Heusler Ni2MnSn (Fm-3m): calculated and measured properties

Volume
- calculated, revPBE: 14.22 Å³/atom
- calculated, HSE06: 13.9 Å³/atom
- calculated, SevenNet-0 (machine-learned potential): 13.85 Å³/atom
- calculated, PBE0: 13.85 Å³/atom
- calculated, B3LYP: 14.4 Å³/atom
- calculated, vdW-DF2: 15.05 Å³/atom
- calculated, SevenNet-l3i5 (machine-learned potential): 13.83 Å³/atom
- calculated, MACE-MPA-0 (machine-learned potential): 13.95 Å³/atom
- calculated, LDA: 12.79 Å³/atom
- calculated, PBE: 13.9 Å³/atom
- calculated, rVV10: 14.06 Å³/atom
- calculated, PBEsol: 13.24 Å³/atom
- calculated, r²SCAN: 13.63 Å³/atom
- calculated, r2SCAN+rVV10: 13.47 Å³/atom
- lab: 13.85 Å³/atom (diffraction)
- lab: 13.91 Å³/atom (diffraction)

Lattice constant a
- calculated, RPBE: 6.121 Å
- calculated, LDA: 5.886 Å
- calculated, r²SCAN: 6.021 Å
- calculated, PBE0: 6.051 Å
- calculated, vdW-DF-cx: 5.98 Å
- calculated, BEEF-vdW: 6.102 Å
- calculated, PBE: 6.058 Å
- calculated, HSE06+D3: 5.971 Å
- calculated, BLYP: 6.163 Å
- calculated, optB86b-vdW: 6.008 Å
- calculated, AM05: 5.956 Å
- calculated, HSE06: 6.058 Å
- calculated, revPBE: 6.104 Å
- calculated, PBEsol: 5.962 Å
- lab: 6.06 Å (diffraction)
- lab: 6.045 Å (D0_3)
- lab: 6.046 Å (X-ray diffraction at room temperature)
- lab: 6.052 Å (L2_1)

Formation energy
- calculated, LDA: -0.075 eV/atom
- calculated, OFR2: -0.174 eV/atom
- calculated, vdW-DF-cx: -0.172 eV/atom
- calculated, vdW-DF2: -0.017 eV/atom
- calculated, AM05: -0.172 eV/atom
- calculated, rVV10: -0.095 eV/atom
- calculated, optB86b-vdW: -0.165 eV/atom
- calculated, HSE06: -0.328 eV/atom
- calculated, BEEF-vdW, with its ensemble's spread: -0.202 eV/atom
- calculated, LAK: -0.133 eV/atom
- calculated, PBE0: -0.332 eV/atom
- calculated, r²SCAN: -0.241 eV/atom
- calculated, PBEsol: -0.167 eV/atom
- calculated, PBE: -0.161 eV/atom
- lab: -118.8 kJ/mol, or -0.3078 eV/atom (formation enthalpy, 298 K, direct reaction calorimetry)

Net moment
- calculated, vdW-DF-cx: 1.008 μB/atom
- calculated, r²SCAN: 1.107 μB/atom
- calculated, vdW-DF3-opt2: 1 μB/atom
- calculated, optB88-vdW: 1.005 μB/atom
- calculated, r2SCAN0: 1.25 μB/atom
- calculated, TPSS: 1.012 μB/atom
- calculated, HSEsol: 1.16 μB/atom
- calculated, rSCAN: 1.087 μB/atom
- calculated, PBEsol: 0.988 μB/atom
- calculated, PBE: 1.021 μB/atom
- calculated, PW91: 0.989 μB/atom
- calculated, PBE0: 1.15 μB/atom
- calculated, LDA: 0.942 μB/atom
- calculated, HSE06: 1.185 μB/atom
- lab: 1.01 μB (saturation moment per atom, Heusler, 10 K)
- lab: 1.05 μB (saturation moment per atom, L21, spontaneous magnetisation at 4.2 or 5 K)